Crystal & Space group & System & Theory & Remark & Result & observed \\
\hline
Ru4Ag2Cu5Ni & Cm & - & r2SCAN & doubtful: it includes the strain energy of another functional's geometry & energy of mixing from Ru2AgCu3 and Ru2AgNi3 in the Amm2 structure 9.588 meV/atom & - \\
Zn$_{4}$Al$_{3}$ & P6$_{3}$/m, hexagonal & neutral Al antisite on the Zn site (next to 3 Al and 9 Zn), 28-atom cell & MS-PBEl & - & density of states within about 0.4 eV of the Fermi level 0.353 states/eV per atom & - \\
MgScS2 & R-3m & (10-10) surface, 10.4 Å film & PBEsol & - & density of states within about 0.2 eV of the Fermi level 0.317 states/eV per atom & - \\
TaW$_{6}$Mo & P4/mmm, tetragonal & Zr incorporated on the Ta sublattice, 1 in 4 & HSE06 & doubtful: it includes the strain energy of another functional's geometry & substitution energy 0.8 eV & - \\
RaO & P63/mmc & (11-20) surface, 15.5 Å film & PBEsol & - & ionization energy 2.1 eV & - \\
Na$_{2}$CdSnS$_{4}$ & I$\bar{4}$, tetragonal & - & HSE06 & - & theoretical smallest direct gap 3.047 eV & - \\
ZnAl (100) surface & P4/nmm, tetragonal & 9.8 Å film & optB88-vdW & doubtful: it includes the strain energy of another functional's geometry & surface energy 0.8 J/m2 & - \\
BaZnGa & Pnma & - & PBEsol & - & volume 24 Å³/atom & - \\
GaB4P4Sb & Imm2 & neutral B vacancy (site 2 of 4), 50-atom cell, from the pure elements & MACE-MPA-0 (machine-learned potential) & - & defect formation energy 0.4 eV & - \\
BaSrZn$_{2}$SiSn (11$\bar{2}$0) surface & P3m1, trigonal & 8.9 Å film & HSE06 & - & theoretical band gap 0.7 eV & - \\
Cs$_{2}$TlRuF$_{6}$ (110) surface & Fm$\bar{3}$m, cubic & 9.8 Å film & HSE06 & - & largest spin moment on one atom 0.741 μB & - \\
Ba$_{4}$AuPTeS & Pm, monoclinic & - & HSE06 & - & mean distance from Te to its 6 nearest neighbours 3.462 Å & - \\
MgSeO$_{4}$ & Pnma, orthorhombic & Br incorporated on the O sublattice (site 3 of 3), 1 in 32 & r²SCAN+D4 & - & substitution energy 3.6 eV & - \\
Rb$_{2}$NaInI$_{4}$ & P2/m, monoclinic & Tl incorporated on the In sublattice, 1 in 4 & MACE-MPA-0 (machine-learned potential) & - & substitution energy -0.4 eV & - \\
Na3WO4Cl & P4/nmm & P substituting for O, 1 in 16 & HSE06 & - & lattice constant a 7.651 Å; lattice constant c 5.424 Å; mean distance from the doped site to its nearest neighbour 2.279 Å; change in volume per atom 4.614 % & - \\
Ir$_{2}$HgO$_{6}$ & P$\bar{3}$1m, trigonal & neutral O vacancy, 27-atom cell & PBEsol & - & density of states within about 0.4 eV of the Fermi level 0.709 states/eV per atom; spin polarisation near the Fermi level -0.11 %; largest spin moment on one atom 0.019 μB & - \\
NiSi$_{2}$ & Fm$\bar{3}$m, cubic & Sc incorporated on the Ni sublattice, 1 in 8 & r²SCAN+rVV10 & doubtful: it includes the strain energy of another functional's geometry & substitution energy 2.7 eV & - \\
Pt2AuZn3 & P4/mmm & (110) surface, 6.0 Å film & r2SCAN & - & theoretical band gap 0.0 eV & - \\
GaTaO$_{4}$ (100) surface & C2/m, monoclinic & 18.0 Å film & PBEsol & - & electron affinity 3.0 eV & - \\
CaAgSb (010) surface & Pnma, orthorhombic & 9.1 Å film & PBEsol & - & ionization energy 3.7 eV & - \\
Sc$_{4}$C$_{3}$ & I$\bar{4}$3d, cubic & - & HSE06 & - & theoretical widest gap near the Fermi level 1.046 eV; theoretical gap between filled and empty levels 1.046 eV & - \\
MgInSnBi & P4mm & (110) surface, 14.6 Å film & PET-MAD-S 1.6 (machine-learned potential) & - & surface energy 0.4 J/m2 & - \\
Cs2LaLuS4 & P-3m1 & Hf substituting for La, 1 in 4 & PBEsol & - & substitution energy 1.5 eV & - \\
Ti$_{2}$Cu$_{3}$Si (10$\bar{1}$0) surface & P6$_{3}$/mmc, hexagonal & 12.6 Å film & r2SCAN & - & density of states within about 0.2 eV of the Fermi level 0.509 states/eV per atom; spin polarisation near the Fermi level 18.61 %; largest spin moment on one atom 1.160 μB & - \\
Ni$_{7}$Al (100) surface & I4/mmm, tetragonal & 5.2 Å film & EAM (force field) & - & surface energy 2.1 J/m2 & - \\
La$_{3}$Se$_{2}$S & P$\bar{3}$m1, trigonal & - & OFR2 & - & density of states within about 0.4 eV of the Fermi level 0.620 states/eV per atom & - \\
BiO2 & Pnna & Sn substituting for Bi (site 1 of 2), 1 in 16 & HSE06 & - & theoretical widest gap near the Fermi level 1.665 eV; theoretical gap between filled and empty levels 0.000 eV & undoped BiO2 (C2/c): optical gap 2.0 eV (at an unstated temperature) \\
Ag$_{3}$Sn$_{4}$ (001) surface & C2/m, monoclinic & 5.5 Å film & HSE12s & - & work function 4.3 eV & - \\
Mg$_{2}$MnPd$_{3}$ (10$\bar{1}$0) surface & P$\bar{3}$m1, trigonal & 7.6 Å film & PBEsol & not the ground state & surface energy 1.6 J/m2 & - \\
Zr2W2C3 & R-3m & (11-20) surface, 7.8 Å film & r2SCAN & doubtful: the cells may differ in a second way, such as a distortion that only some of them made, so their differences needn't come from the stated change & shortest distance between two atoms 2.010 Å & - \\
LiYB$_{4}$H$_{16}$ & P$\bar{4}$2m, tetragonal & neutral interstitial F atom, 44-atom cell & HSE06+D3(BJ) & - & theoretical widest gap near the Fermi level 6.330 eV; theoretical gap between filled and empty levels 0.404 eV; net spin moment of the cell 1 μB; largest spin moment on one atom 0.055 μB & - \\
SmScSi (100) surface & I4/mmm, tetragonal & 4.2 Å film & PET-OMat-S (machine-learned potential) & - & surface energy 0.9 J/m2 & - \\